crystal; symmetry; case; expt.; functional; remark; result
Ti2SiGe; C2/m; -; -; r2SCAN; -; "lattice parameter a 5.756 Å; cell parameter along the b axis 7.529 Å; unit-cell parameter c 2.875 Å; lattice angle β of the conventional cell 101.2 °"
Hf2PtNiSn2; No. 160; -; -; r2SCAN; doubtful: it includes the strain energy of another functional's geometry; E_f -0.88 eV per atom
Al2PAs; P-4m2; Ge substituting for P, 12.5% Ge; -; PBE; -; "calculated widest gap in the density of states around EF 1.116 eV; calculated ε(lowest unoccupied) − ε(highest occupied) 0.000 eV"
InGaNSb; No. 156; -; -; PET-OMat-S (machine-learned potential); -; "Voigt–Reuss–Hill shear modulus 18.08 GPa; Hill-averaged Young's modulus 49.53 GPa; elastic tensor component C11 90.54 GPa; elastic tensor component C12 57.13 GPa; elastic tensor component C13 39.77 GPa; elastic tensor component C33 116.3 GPa"
BiSb3Te6; No. 8; atomically thin sheet, 2-layer slab; -; PBE+D3(BJ); -; energy of cleavage 0.47 J m-2
Cd6S5Te; P1; -; -; PBEsol; -; volume per atom 26.2 A^3/atom
IrPtSi2; No. 11; -; -; PW91; doubtful: it includes the strain energy of another functional's geometry; E_f -0.72 eV per atom
quartz (SiO2); No. 154; (0001) surface plane, 7.4-Å-thick slab; SiO2 (amorphous): ionisation energy = 9.4 eV; LAK; -; ionisation energy 8.82 eV
TiSnS2Se2; No. 8; atomically thin sheet, 1L; -; LDA; doubtful: it includes the strain energy of another functional's geometry; E_f -0.74 eV per atom
Hf3Ge3N8; Imm2; C substituting for N (next to 2 Ge and 2 Hf), 12.5% C; -; PBEsol; doubtful: the moment doesn't fit the electron count, so bands are partly filled on this k-mesh; calculated ε(lowest unoccupied) − ε(highest occupied) 0.000 eV
Al2Ga2CO4; Cc; -; -; PBEsol; -; "average distance d_avg from Al to the 4 nearest atoms 1.836 Å; average distance d_avg from Ga to the 4 nearest atoms 1.917 Å"
rock-salt SnTe; -; neutral v_{Sn} defect, supercell size: 32 atoms, chemical potential limit: Te-rich; -; PBE; -; defect formation energy 0.47 eV
B2 TiFe; -; -; volume = 13.18 Å³/atom (diffraction); MACE-MPA-0 (machine-learned potential); -; volume per atom 12.9 A^3/atom
V2AlC MAX phase; P63/mmc; neutral Al vacancy, 32-atom cell; -; r2SCAN; -; "average outward displacement of the defect's nearest neighbors -0.011 Å; largest displacement magnitude among host-lattice atoms 0.069 Å"
InGaAl2O6; Cm; neutral O vacancy (site 2 of 6), 30-atom cell, from the pure elements; -; r2SCAN; doubtful: it includes the strain energy of another functional's geometry; defect formation energy 6.81 eV
Fe2CoPt; No. 71; (010) surface plane, 6.4-Å-thick slab; -; PBE; -; "DOS within ~0.2 eV of EF 1.043 states/eV per atom; spin polarization near the Fermi level -71.43 %; maximum local spin moment 2.931 μ_B"
RbYCdAs2; No. 36; (010) surface plane, 15.0-Å-thick slab; -; PBEsol; -; ionisation energy 3.49 eV
Nb2SC; No. 44; (010) surface plane, 4.8-Å-thick slab; -; PBE; -; vacuum work function 4.42 eV
HfTi2N3; No. 164; (10-10) surface plane, 7.9-Å-thick slab; -; MACE-MPA-0 (machine-learned potential); -; γ_surf 2.53 J m-2
D022 TiAl3; I4/mmm; (100) surface, 7.6 Å film; -; LDA; -; "average distance from each atom to its closest neighbor 2.675 Å; distance between the top and bottom atomic planes of the slab 5.776 Å; minimum interatomic distance 2.658 Å"
ScGe2SbS5; No. 156; atomically thin sheet, 1L; -; r2SCAN; -; directional harmonic mean hole mass ⟨1/mh*⟩⁻¹ 0.437 m0
WNbSi4; No. 12; neutral W_{Si} defect (next to 2 Nb, 5 Si and 3 W), 36-atom supercell, elemental reference states; -; PBE; -; defect formation energy 2.66 eV
HfTiGeSi3; No. 5; (100) surface plane, 6.4-Å-thick slab; -; LDA; -; "average distance from each atom to its closest neighbor 2.539 Å; distance between the top and bottom atomic planes of the slab 4.559 Å; minimum interatomic distance 2.491 Å"
TiNbCN; No. 2; neutral Ti_{Nb} defect, 32-atom supercell, elemental reference states; -; PBEsol; -; defect formation energy -1.03 eV
β-PbO; Pbcm; In substituting for Pb, 1 in 16; -; rVV10; -; "M_tot per cell 1 μ_B; maximum local spin moment 0.089 μ_B"
CuAlNCl; No. 156; -; -; SevenNet-l3i5+D3(BJ) (machine-learned potential); without LO-TO splitting; top zone-centre optical mode 686 1/cm
MgHgZn2S4; No. 156; (11-20) surface plane, 3.9-Å-thick slab; -; PBEsol; -; γ_surf 0.34 J m-2
fcc Cu; -; (111) surface plane, 10.3-Å-thick slab; -; PBEsol; -; "average distance from each atom to its closest neighbor 2.513 Å; distance between the top and bottom atomic planes of the slab 8.199 Å; minimum interatomic distance 2.512 Å"
WSSe; No. 164; atomically thin sheet, 2-layer slab; -; PET-OMat-S+D3(BJ) (machine-learned potential); -; energy of cleavage 0.56 J m-2
TaNbMo2O11; No. 160; -; -; LDA; doubtful; directional harmonic mean hole mass ⟨1/mh*⟩⁻¹ 2.103 m0
hcp Cs; -; (0001) surface plane, 13.2-Å-thick slab; -; PBE; -; DOS within ~0.2 eV of EF 1.241 states/eV per atom
CaRuO3; No. 140; -; -; PBEsol; -; net magnetic moment μ 0.07 μB per atom